Calculated properties

Mg₂Cd₂HgTe₅ (space group R3m, No. 160), -2.4% (0001) biaxial strain; HSEsol+SOC; cell volume per atom 32.6 Å³ per atom
zinc-blende GaSb (space group F-43m); HSE06; cell volume per atom 28.9 Å³ per atom
Sn₃Si₆C (space group Imm2, No. 44), +1% (001) biaxial strain; r2SCAN; cell volume per atom 22.0 Å³ per atom
MgRuO4Cl (space group C2/m); HSE06; cell volume per atom 18.0 Å³ per atom
Na₂GeMoN₄ (space group I-4, No. 82), uniaxial [001] strain of +1.6%; PBEsol; cell volume per atom 14.2 Å³ per atom
HfNbSn (space group Fmm2); r2SCAN; cell volume per atom 20.3 Å³ per atom
Ru₃Ni₂Al₅ (space group P2/m, No. 10); r²SCAN+rVV10; cell volume per atom 12.6 Å³ per atom
GaIn₃As₄ (space group Pmn2₁, No. 31); PET-OMAD-S (machine-learned potential); cell volume per atom 26.8 Å³ per atom
B11 TiCu, -3% (110) biaxial strain; EAM (force field); cell volume per atom 14.2 Å³ per atom; vs expt.: unstrained TiCu (P4/nmm): volume = 14.22 Å³/atom (diffraction)
HfAgInSn (space group Pmmm, No. 47); OFR2; cell volume per atom 20.2 Å³ per atom
Ti₃Nb₃C₄N₂ (space group P4mm, No. 99); r²SCAN+SOC; cell volume per atom 10.5 Å³ per atom
HfZr₂Ru₃Fe₃Si₃ (space group Imm2, No. 44); AM05; cell volume per atom 13.5 Å³ per atom
TiSi2-type RuAl₂, uniaxial [010] strain of +1.5%; r2SCAN; cell volume per atom 13.9 Å³ per atom
Y2AsTe (space group R-3m); OFR2; cell volume per atom 26.2 Å³ per atom
In₂AsSb (space group P3m1, No. 156); PBEsol; cell volume per atom 31.4 Å³ per atom
TiNbGe₂Si₂ (space group C2, No. 5); PBEsol; cell volume per atom 14.9 Å³ per atom
NbWMoC3 (space group Cm); r²SCAN+SOC; cell volume per atom 10.8 Å³ per atom
HfSe2Br2 (space group C2/m); PET-OMAD-S+D3(BJ) (machine-learned potential); cell volume per atom 24.4 Å³ per atom
In₂SnBi₂ (space group C2/m, No. 12); r²SCAN+SOC; cell volume per atom 30.1 Å³ per atom
BaPbW₂O₆ (space group Fm-3m, No. 225); MS0; cell volume per atom 13.1 Å³ per atom
ZnAl₂SnN₄ (space group I-4, No. 82); r2SCAN; cell volume per atom 11.8 Å³ per atom
rutile GeO₂; HSE06; cell volume per atom 9.3 Å³ per atom; vs expt.: volume = 9.22 Å³/atom (diffraction)
LaPdZnGe₂ (space group I-4m2, No. 119), +1% (110) biaxial strain; BEEF-vdW; cell volume per atom 20.3 Å³ per atom
Zn₂Sn₃O₈ (space group C2/m, No. 12); rigid-ion Morse (force field); cell volume per atom 12.3 Å³ per atom